Simulation summary

With r2SCAN meta-GGA, we obtain for N16 Nb1 Ti15 (Im-3m) a magnetic moment of 0.00 μB/atom.

Calculations on Ga3 La2 Pd5 (P-4m2) with r2SCAN meta-GGA yield a volume of 19.4 Å³/atom.

Calculations on Ca2 Ge7 Rh12 (P-6) with r2SCAN meta-GGA yield a spin polarisation of the current, negative for the minority spin of 0.00 %, a lowest plasma frequency of any direction of 1.82 eV, a highest plasma frequency of any direction of 2.27 eV, a resistivity times mean free path of 30.8 10⁻¹⁶ Ω m², a resistivity times mean free path, along the best axis of 21.2 10⁻¹⁶ Ω m² and a resistivity times mean free path, along the worst axis of 39.8 10⁻¹⁶ Ω m².

Calculations on Sr on K's site in KBaRhH6 (F-43m) with the study of a defect in HSE06 (with r2SCAN's lattice and size correction) yield a defect's deepest level by HSE06, from the nearer band edge of 0.25 eV and a dopant donor level below the conduction-band bottom, by HSE06 of 0.25 eV.

Calculations on NiRhAs (P4/nmm) with r2SCAN meta-GGA yield a volume of 13.1 Å³/atom. When it is measured, the volume is 13.05 Å³/atom (diffraction).

Calculations on Ag16 Cu8 O32 Os1 P7 (P1) with r2SCAN meta-GGA yield a bulk modulus of 72 GPa.

Calculations on the (11-1) surface of ZrTi4N (C2/c) with r2SCAN meta-GGA yield a surface energy of 2.18 J/m2.

With r2SCAN meta-GGA, we obtain for Al1 Au4 (P213) (ISPIN = 1) a density of 15.93 g/cm³, a cohesive energy of 3.67 eV/atom and a states at Fermi level of 0.282 per eV per atom. Experimentally, Al1 Au4 (cubic, P4132) has a density of 16.2 g/cm³.

With r2SCAN meta-GGA, we obtain for the (110) surface of Ga1 Mn2 V1 (Fm-3m) (remark: on (110), with the saddle 0.11 eV below the gas) a barrier to splitting gaseous NH3 in r2SCAN of 0.00 eV.

Calculations on the (011) surface of Na2PtS2 (Cmc21) with r2SCAN+rVV10 (remark: may be polar) yield a surface energy of 0.66 J/m2.

Calculations on Mn3 Pd5 (Cmmm) (double counting: fixed, kelvin: 600) with r2SCAN+DMFT at 600 K with a fixed double counting yield a magnetic ions' share of the states at the poorer edge of the gap by DMFT, taken as 0 if there is no gap or a wide band sets it of 0.00 %.

With r2SCAN meta-GGA, we obtain for the (130) surface of Er5Sc2Pd2Sn2 (Imm2) a surface energy of 1.10 J/m2.